| Formula | Space group | Theory | Result | experiment |
|---|---|---|---|---|
| monoclinic Hf₂CoIrSb₂ | Pm | r²SCAN | energy above hull 19 meV/atom; cohesive energy 5.79 eV/atom; density 12.02 g/cm³; formation energy with spin-orbit coupling -0.845 eV/atom | - |
| tetragonal C₅H₁₂O₄ | I4̄ | r2SCAN+rVV10 | formation energy -0.51 eV/atom | formation enthalpy = -920.5 kJ/mol (combustion calorimetry) |